PBEsol predicts that YNiAl (space group #189) has a lattice parameter a of 6.872 angstrom and a lattice parameter c of 3.877 angstrom. Experimentally, it has a = 7.045, c = 3.845 Å (hexagonal ZrNiAl type, 300 K, powder XRD).
HSE06+D3 predicts that BiMg2VO6 (space group #62) (remark: of the electrons alone, at long wavelengths) has a real part of the refractive index of 1.91 and an optical birefringence of 0.131.
r²SCAN+D4 gives BaEr2CuO5 (space group #62) (remark: in its own antiferromagnetic order; 4f moments left out) a net magnetization of 0.00 μ_B/atom.
RPA predicts that zinc-blende ZnS (space group #216) (based on the r2SCAN crystal structure) has a cohesive energy per atom of 2.95 eV per atom. Experiment gives ZnS (F-43m) a cohesive energy of 609 kJ/mol (zinc blende).
PBE0 gives ZnCo2O4 (space group #227) a calculated bandgap of 4.80 eV. In experiments on ZnCo2O4 (Fd-3m), the band gap is 1.3 eV (film, x-ray photoemission and absorption with optical spectroscopy).
RPBE gives Na6Si3OS8 (space group P21/c) a mean atomic volume of 24.4 Å³/atom.
PBE gives rock-salt SrO (space group Fm-3m) a static relative permittivity of 20.9. Measurements on it find a static permittivity of 13.
r2SCAN predicts that GdB6 (space group #221) has a mean atomic volume of 9.9 Å³/atom. Experiment gives it a volume of 9.93 Å³/atom (diffraction).